* Mn3Si (Fm-3m): rev-vdW-DF2 site-resolved spin magnetic moment of Mn 2.04 μB [measured: ordered moment 0.19 μB (D0_3, for Mn, 4.2 K, B/D sites)]
* orthorhombic alpha-CuSCN, r2SCAN-optimized structure: DD-RSH-CAM with spin-orbit coupling calculated direct gap E_g^dir 4.90 eV [measured: CuSCN (rhombohedral beta-CuSCN, R3m): smallest direct gap 3.84 eV (film, UV-vis absorption)]
* GaV4S8 (F-43m), on the r2SCAN structure: HISS calculated band gap E_g 0.00 eV [measured: band gap 0.26 eV (cubic lacunar spinel, single crystal, 300 K, infrared reflectivity)]
* SmAlO3 perovskite: PBE+D3 lattice parameter a 5.310 angstrom, unit-cell edge length b 7.488 angstrom, unit-cell parameter c 5.290 angstrom [measured: a = 5.29, b = 7.474, c = 5.291 Å (diffraction, on the paper's own axes)]
* Zr2InC MAX phase (P6_3/mmc): r2SCAN0 polycrystalline shear modulus G 94.9 GPa, isotropic modulus of elasticity E 231 GPa, isotropic Poisson's ratio 0.215, elastic stiffness coefficient c11 281 GPa, elastic stiffness coefficient c12 73.5 GPa, elastic stiffness coefficient c13 64.0 GPa
* gray As (R-3m): r2SCAN+D4 lattice parameter a 3.751 angstrom, unit-cell parameter c 10.863 angstrom [measured: a = 3.76, c = 10.555 Å (arsenic structure, 299 K, X-ray diffraction)]
* MgCu2-type ScNi2: BLYP atomic volume 14.3 Å^3/atom [measured: volume 13.72 Å³/atom (diffraction)]
* TiOBr (Pmmn): HSE06+D3 calculated direct gap E_g^dir 2.26 eV [measured: band gap 1.65 eV (bulk)]
* chrysoberyl (BeAl2O4): r2SCAN0 ε_inf 2.87
* Tl2Hg3Se4 (C2/c), on the r2SCAN+rVV10 structure: r2SCAN+rVV10 with independent particles and HSE06's gap, where absorption reaches 1 per μm (remark: by direct transitions alone, 0.38 eV above the indirect gap) calculated optical bandgap 2.15 eV [measured: optical gap 1.57 eV (at an unstated temperature)]
* K4Nb6O17 (Pna2_1): optB86b-vdW atomic volume 15.5 Å^3/atom [measured: volume 15.55 Å³/atom (diffraction)]
* B1 LaSb: optB86b-vdW formation energy from the elements -1.29 eV atom⁻¹ [measured: formation enthalpy -261.1 kJ/mol, or -1.353 eV/atom (300 K, direct-reaction isoperibol calorimetry)]
* orthorhombic NdFeO3: r²SCAN formation energy from the elements -2.76 eV atom⁻¹ [measured: formation enthalpy -1360 kJ/mol (compiled experimental thermochemistry)]
* BaIn2O4 (P2_1/c): MS2 calculated direct gap E_g^dir 1.41 eV [measured: band gap 2.8 eV (monoclinic, powder, diffuse reflectance)]
* A15 V3Si (Pm-3n): r2SCAN+rVV10 energy required to separate the solid into free neutral atoms 5.42 eV atom⁻¹
* TlPbI3 (Cmcm): BLYP lattice parameter a 4.843 angstrom, unit-cell edge length b 16.189 angstrom, unit-cell parameter c 12.339 angstrom [measured: a = 4.625, b = 14.885, c = 11.857 Å (diffraction, on the paper's own axes)]
* NiO (Fm-3m): r2SCAN+rVV10 longitudinal sound speed c_l 7.21 km/s, transverse elastic wave velocity 3.84 km/s, Debye characteristic temperature 612 K [measured: longitudinal speed of sound 6.6 km/s (293 K), transverse speed of sound 3.65 km/s (298 K), Debye temperature 595 K (NaCl structure, calorimetric)]
* TlBiS2 (R-3m): vdW-DF2 atomic volume 30.3 Å^3/atom [measured: volume 26.59 Å³/atom (295 K, diffraction)]
* KYbSiS4 (P21): r²SCAN formation energy from the elements -1.50 eV atom⁻¹
* tetragonal BaO2 (I4/mmm): GGA-PBEsol atomic volume 16.0 Å^3/atom [measured: volume 16.33 Å³/atom (diffraction)]
* PbCl2-type BaBr2: r2SCAN+D4 formation energy from the elements -2.56 eV atom⁻¹ [measured: formation enthalpy -757.2 kJ/mol (quoted from a thermochemical compilation)]
* frankdicksonite (BaF2): r2SCAN+D4 formation energy from the elements -4.21 eV atom⁻¹ [measured: formation enthalpy -1200 kJ/mol, or -4.146 eV/atom (298 K)]
* Li2SiO3 (Cmc2_1), r2SCAN-optimized structure: QSGW with the vertex calculated direct gap E_g^dir 10.08 eV
* MnWO4 (P2/c): SCAN (remark: in its own antiferromagnetic order) magnetic moment per atom 0.00 Bohr magnetons per atom
* KDP-type NH6AsO4: r²SCAN lattice parameter a 7.583 angstrom, unit-cell parameter c 7.797 angstrom [measured: a = 7.679, c = 7.715 Å (tetragonal, paraelectric, 216 K)]
* Mn3B4 (Immm): BLYP atomic volume 8.3 Å^3/atom [measured: volume 8.24 Å³/atom (diffraction)]
* Th2Se5 (Pbcn): HSE06, corrected for spin-orbit coupling formation energy from the elements -1.73 eV atom⁻¹
* cubic Cu3N: revTPSS atomic volume 13.5 Å^3/atom [measured: volume 13.87 Å³/atom (diffraction)]
* T′-Nd2CuO4 (I4/mmm): revPBE (remark: without LO-TO splitting) maximum zone-center phonon frequency (no LO-TO splitting) 481 cm-1 [measured: highest zone-centre phonon 510 cm⁻¹ (single crystal, 300 K, infrared reflectance)]
* BaNiF4 (Cmc2_1): PBE+U formation energy from the elements -3.27 eV atom⁻¹
* MgTe2O5 (Pbcn): r2SCAN0 lattice parameter a 7.246 angstrom, unit-cell edge length b 10.640 angstrom, unit-cell parameter c 5.941 angstrom [measured: a = 7.239, b = 10.658, c = 5.988 Å (295 K, diffraction, on the paper's own axes)]
* marcasite-type RuAs2: GGA-PBE lattice parameter a 5.487 angstrom, unit-cell edge length b 6.241 angstrom, unit-cell parameter c 3.011 angstrom [measured: a = 5.41, b = 6.17 Å (on the paper's own axes)]